Simulation summary

| Crystal | Space group | System | Theory | Remark | Result | measured |
|---|---|---|---|---|---|---|
| rhombohedral Al2B3P4As | R3m | under biaxial strain of -3% in the (0001) plane | SevenNet-l3i5 (machine-learned potential) | - | mean atomic volume 14 Å^3/atom | - |
| RbH2I | Pmmn | - | rev-vdW-DF2 | doubtful | harmonic mean of the directional hole effective masses 1.611 m_0 | - |
| VAg8 | I4/mmm | spins alternating (001) planes | PBEsol | - | density of states N(E) averaged over approximately E_F ± 0.4 eV 0.629 states/eV per atom; largest local spin magnetic moment μ_spin 2.531 μB; total energy referenced to the ferromagnetically initialised calculation 31.01 meV per V atom | - |
| cubic LiPt2 | Fd-3m | - | r²SCAN | - | density 13.12 g/cm^3; avg. NN distance r_NN 2.759 Å; cell parameter a 7.380 Å; average Li-site bond length (16 nearest neighbors) 3.094 Å | a = 7.6 Å (diffraction) |
| tetragonal Zr3SiO8 | I-42m | - | r²SCAN | - | electron effective mass 1.50 m_0 | - |
| monoclinic InLiNaSbS4 | P2/m | - | HSE06 | - | calculated electronic band gap 1.6 eV | - |
| Ge2Sn3S6Se4 | P3m1 | - | r2SCAN+D3(BJ) | - | electron effective mass 0.57 m_0 | - |
| orthorhombic Bi4Li2CaBa | Imma | - | BEEF-vdW | doubtful | density of states N(E) averaged over approximately E_F ± 0.4 eV 0.639 states/eV per atom | - |
| monoclinic BiCuO2 | P2_1/m | under biaxial strain of -1.5% in the (001) plane | LAK | - | calculated E_g (direct) 1.360 eV | - |
| tetragonal NiAu6Ta | P4/mmm | - | vdW-DF2 | - | mean atomic volume 19 Å^3/atom | - |
| LaZr2Ru2 | I4/mmm | - | r²SCAN | doubtful | density of states N(E) averaged over approximately E_F ± 0.2 eV 0.836 states/eV per atom | - |
| half-Heusler CoVGe | - | - | WC | - | mean atomic volume 14 Å^3/atom | - |
| cubic P | Pa-3 | external pressure of 4.5 GPa | r²SCAN | doubtful | density of states N(E) averaged over approximately E_F ± 0.4 eV 0.311 states/eV per atom | - |
| trigonal Al4Ga2P5As | P3m1 | (0001)-plane biaxial strain: -4.5%, cell clamped out of plane | HSE06 | - | onset energy of strong light absorption (abs. coeff. 10/μm) 4.155 eV; optical reflectivity at a wavelength of 589 nm 23.72 %; index of refraction at 589 nm 2.899; k (589 nm) 0.000; index of refraction at 193 nm 2.529; k (193 nm) 3.171 | - |
| trigonal Nb2CrCN2 | P-3m1 | - | LDA | - | magnetization M 0.4 μ_B/atom | - |
| orthorhombic NiSrF4 | Cmcm | with the lattice vectors of SrHgF4 | PBEsol+DMFT | - | maximum PM-phase persistent d-shell moment 1.956 μB; highest instantaneous on-site magnetic moment of the d electrons 1.967 μB | - |